| Crystal | Space group | System | Theory | Remark | Result | experiment |
|---|---|---|---|---|---|---|
| ordered CdSi0.5Ge0.5O3 | No. 148 | R-3 configuration, 0% heteroatomic pairs | DFT-r2SCAN | - | ΔE vs. R3 order 11.87 meV per atom | - |
| YCo2P2 | No. 129 | - | DFT-r2SCAN | - | volume 14 Å3/atom | - |
| La4AgAuSi4 | No. 8 | - | DFT-PBEsol | - | mean density of states in a window of roughly ±0.2 eV centred on EF 0.640 states/eV per atom | - |
| Ga4TiO8 | C2/m | at 2 GPa | vdW-DF2 | - | theoretical band gap 2.5 eV | - |
| C2H9N4O4P | No. 9 | under 1 GPa | rVV10 | - | volume 9 Å3/atom | C2H9N4O4P (Cc) at ambient pressure: volume = 9.31 Å³/atom (293 K, diffraction) |
| Cs2MoI3Br3 | P-3m1 | -2% biaxial strain in the (0001) plane | DFT-r2SCAN | - | net magnetic moment μ 0.2 μB/atom | - |
| Cu2ZnGeTe4 | No. 121 | - | r2SCANh | doubtful | theoretical smallest valence-to-conduction band gap at the same k-point 0.432 eV | - |
| TeAsBr | No. 156 | - | vdW-DF-cx | - | volume 28 Å3/atom | - |
| Sn3PtS7Te | No. 160 | +3% axial strain in the [0001] direction | DFT-HSE06 | - | theoretical smallest valence-to-conduction band gap at the same k-point 1.239 eV; harmonic average of the effective mass of holes over crystal directions 0.544 m0; E_strain 6.427 meV per atom; uniaxial tensile stress (negative in compression) 2.898 GPa | - |
| MnFe5Pt6 | No. 65 | using the MnFe5Ni6 cell parameters | DFT-r2SCAN | doubtful | Voigt–Reuss–Hill shear modulus 193.1 GPa; E_Hill 515.2 GPa; νH 0.334; polycrystalline longitudinal sound velocity 6.497 km s⁻¹; transverse acoustic velocity vT in polycrystalline form 3.243 km s⁻¹; ΘD (elastic) 482.2 K | - |
| CdAl2O4 | No. 11 | - | DFT-HSE06 | - | volume 10 Å3/atom | - |
| HoSCl | No. 59 | +1.5% axial strain in the [001] direction | rev-vdW-DF2 | - | unit-cell parameter a 4.005 Å; b-axis length 5.324 Å; lattice parameter c 7.451 Å; mass density 4.859 g/cm3; average nearest-neighbor distance 2.671 Å; shortest center-to-vertex distance in the Ho coordination polyhedron 2.654 Å | - |
| W2Ni | No. 140 | - | mBEEF | doubtful: it includes the strain energy of another functional's geometry | E_f 0.1 eV atom⁻¹ | - |
| NiGe2 | No. 12 | - | PBEsol+DMFT | - | maximum dynamically screened moment of a d shell in the paramagnetic state 0.040 μ_B; max. d-shell μ_inst 0.996 μ_B; ratio of the quasiparticle effective mass to the band mass 1.115 | - |
| Fe5Ni4Si3 | No. 44 | Imm2 configuration, 67% heteroatomic pairs | DFT-r2SCAN | - | net magnetic moment μ 1.2 μB/atom | - |
| SrCa2Ni9 | No. 166 | - | DFT-r2SCAN | doubtful: it includes the strain energy of another functional's geometry | E_f -0.1 eV atom⁻¹ | - |
| C4H12Br4FeAs | No. 216 | - | rVV10 | - | bulk modulus K 10 GPa | - |
| AgCd2AlS4 | I-42m | - | DFT-PBEsol | - | volume 23 Å3/atom | - |
| Ag2CoAl3 | No. 156 | - | DFT-PBEsol | - | mass density 6.558 g/cm3; average nearest-neighbor distance 2.629 Å; unit-cell parameter a 2.847 Å; lattice parameter c 12.83 Å; Co-site bond length averaged over the 12 nearest neighbours 2.694 Å | - |
| ordered ZnGa1.5Al0.5O4 | No. 166 | [1-100], [0001] shear strain component = +1.8% | DFT-r2SCAN | doubtful | harmonic average of the effective mass of holes over crystal directions 1.804 m0 | - |
| Pt5NiSb | No. 123 | - | DFT-PBEsol | - | volume 16 Å3/atom | - |
| CoNiSi2 | No. 4 | - | DFT-PBEsol | doubtful: the average over energy may be far from the value at the Fermi level itself, and can even change the other way | mean density of states in a window of roughly ±0.2 eV centred on EF 0.407 states/eV per atom | - |
| CSi5 | R32 | -1% biaxial strain in the (0001) plane | GFN1-xTB (tight binding) | - | volume 17 Å3/atom | - |
| CO2 | No. 136 | - | vdW-DF2 | - | bulk modulus K 15 GPa | CO2 (Pa-3): bulk modulus = 6.35 GPa (150 K, adiabatic) |